DFT results

Within LMBJ, AsF3 in #33 (pressurized to 1.5 GPa) is found to have a calculated band gap E_g of 6.9 eV.
rock-salt SrO in Fm-3m was studied in r2SCAN+rVV10, where its Γ-point frequency of the computational cell's topmost phonon branch equals 320.6 cm⁻¹.
Within DFT-PBEsol, YVO4 in I41/amd is found to have a G_Hill of 50.70 GPa, a Hill Young's modulus E_H of 135.5 GPa, a stiffness matrix element C11 of 248.2 GPa, a stiffness matrix element C12 of 50.68 GPa, a stiffness matrix element C13 of 87.28 GPa and a stiffness matrix element C33 of 316.2 GPa. As measured, it has a Young's modulus of 133 GPa, a C11 of 244.5 GPa (zircon, 300 K, ultrasonic), a C12 of 48.9 GPa, a C13 of 81.2 GPa and a C33 of 313.7 GPa (zircon, 300 K, ultrasonic).
Within SevenNet-0 (machine-learned potential), ordered Mg0.8Hg0.2O in #87 is found to have a stiffness matrix element C44 of 83.60 GPa, a Poisson's ratio (Voigt–Reuss–Hill average) of 0.311, an isotropic aggregate V_P of 6.409 km s⁻¹, a speed of sound (shear waves, polycrystal) of 3.356 km s⁻¹ and a Debye characteristic temperature from elastic data of 504.6 K.
CCl2F2 in #43 (pressurized to 6 GPa) was studied in r2SCAN+D3(BJ), where its lattice constant a equals 9.187 Å, its b equals 13.36 Å, its c equals 4.856 Å, its crystallographic density D_x equals 2.695 g/cm3, its avg. NN distance r_NN equals 1.496 Å and its min. F–1NN distance equals 1.334 Å. When CCl2F2 (Fdd2) is measured, a = 10.168, b = 14.964, c = 5.1 Å (1.5 K, powder neutron diffraction, on the paper's own axes).
Ba3Be3As2PH3 in #146 was studied in DFT-r2SCAN, where its hole effective mass (harmonic mean over directions) equals 1.115 m_e, its Γ-point frequency of the computational cell's topmost phonon branch equals 1522 cm⁻¹ and its BaBePH–BaBeAsH mixing energy (P3m1 endmembers as reference) equals -0.166 meV atom⁻¹.
Within DFT-r2SCAN, HfTa2WO10 in #99 is found to have an enthalpy of formation of -2.9 eV atom⁻¹.
Within PET-MAD-S 1.6+D3(BJ) (machine-learned potential), ordered GaAs0.2Sb0.8 in #8 is found to have an atomic volume of 27 Å³ per atom.
Within DFT-PBEsol, NbRu4Zn2Ge in #123 is found to have an enthalpy of formation of -0.2 eV atom⁻¹.
CaZrSb2 in R3m was studied in DFT-PBEsol, where its stiffness matrix element C13 equals 51.29 GPa, its stiffness matrix element C33 equals 92.71 GPa, its stiffness matrix element C44 equals 40.55 GPa, its Poisson's ratio (Voigt–Reuss–Hill average) equals 0.310, its isotropic aggregate V_P equals 4.057 km s⁻¹ and its speed of sound (shear waves, polycrystal) equals 2.127 km s⁻¹.
Within BLYP, Li2MnSnSe4 in #82 (+3% equibiaxial strain in (001)) is found to have a total magnetic moment per atom of 0.0 μB per atom.
Within DFT (LDA), TiIr in #63 is found to have a density of states N(E) averaged over approximately E_F ± 0.2 eV of 0.899 states/eV per atom.
AlGa2NAs2 in #44 (+0.75% strain applied along the [100] axis) was studied in r2SCAN+D3(BJ)-ATM, where its E_strain equals 0.542 meV atom⁻¹ and its uniaxial stress (+ tensile, − compressive) equals 1.291 GPa.
YPd in #63 (-2.4% strain applied along the [010] axis) was studied in DFT-HSE06 (remark: without LO-TO splitting), where its highest phonon wavenumber at q = 0 (without LO–TO splitting) equals 178 cm⁻¹.
Within r2SCAN+rVV10, SnSb2Te4 in R-3m (+2.4% biaxial strain in the (0001) plane) is found to have a softest optical mode frequency at q = 0 (negative if unstable) of 20.19 cm⁻¹.
Within DFT-HSE06, Ni3In2Sn in #191 is found to have a calculated band gap E_g of 0.0 eV.
Within PET-MAD-S 1.6 (machine-learned potential), Sr3PBr3 in #221 is found to have an enthalpy of formation of -2.2 eV atom⁻¹.
Within rMS-RPBEl, Mg6InSn in P4/mmm is found to have a density of states N(E) averaged over approximately E_F ± 0.2 eV of 0.440 states/eV per atom.
LaCu2Ag3 in #191 was studied in BLYP, where its density of states N(E) averaged over approximately E_F ± 0.2 eV equals 0.716 states/eV per atom.
Within DFT-r2SCAN, LuAuGe in #186 (+2% strain applied along the [1-100] axis) is found to have an atomic volume of 20 Å³ per atom. Measurements on unstrained LuAuGe (P63mc) find a volume of 19.68 Å³/atom (diffraction).
MnO in Cmc21 (-2% biaxial strain in the (001) plane) was studied in vdW-DF-cx, where its largest local magnetic moment (spin contribution) equals 4.157 μ_B. When unstrained MnO (Fm-3m) is measured, the ordered moment is 5 μB (for Mn, neutron diffraction).
Ba3SrAu4Sn2 in C2 was studied in DFT-r2SCAN, where its crystallographic density D_x equals 8.504 g/cm3, its avg. NN distance r_NN equals 3.073 Å, its lattice constant a equals 8.092 Å, its b equals 9.495 Å, its c equals 8.110 Å and its lattice angle β of the conventional cell equals 107.1 degrees.
ordered Ga0.5Al0.5As0.5Sb0.5 in #26 (+0.5% equibiaxial strain in (100)) was studied in PET-MAD-S 1.6+D3(BJ) (machine-learned potential), where its E_strain equals 0.539 meV atom⁻¹ and its half-trace of the in-plane stress tensor (compression negative) equals 0.655 GPa.
L12 Ni3Pd in Pm-3m was studied in MACE-MPA-0 (machine-learned potential), where its atomic volume equals 12 Å³ per atom.
Ti2NbMoN2 in #44 was studied in PET-OMAD-S (machine-learned potential), where its enthalpy of formation equals -1.1 eV atom⁻¹.
γ-GeTe was studied in DFT (LDA), where its calculated band gap E_g equals 0.0 eV. Experimentally, GeTe (R3m) has an optical gap of 0.8 eV (crystalline, approximate absorption edge, probably Burstein-shifted above the true gap).
NaCu4P3 in #166 was studied in MACE-MPA-0 (machine-learned potential), where its enthalpy of formation equals -0.1 eV atom⁻¹.
BeZnTe2 in #122 was studied in DFT-r2SCAN, where its atomic volume equals 25 Å³ per atom.
V3Si2 in P4/mbm was studied in DFT-PBEsol, where its bulk elastic modulus equals 200 GPa.
HfIrCuIn in #216 was studied in AM05, where its atomic volume equals 16 Å³ per atom.
Within DFT-r2SCAN, AlBN2 in #26 is found to have a speed of sound (shear waves, polycrystal) of 7.300 km s⁻¹ and a Debye characteristic temperature from elastic data of 1201 K.
NbTaSi2C4 in P3m1 (-1.6% uniaxial strain along [11-20]) was studied in r2SCAN+SOC, where its atomic volume equals 12 Å³ per atom.